Simulation summary

As measured, SnSe2 (P-3m1) has a band gap of 1.0 eV (1T layered hexagonal (trigonal), optical absorption). When 1T-tin diselenide in P-3m1 is calculated with PBE0, the computed largest gap near EF is 2.168 eV and the computed energy gap between occupied and unoccupied states is 2.168 eV.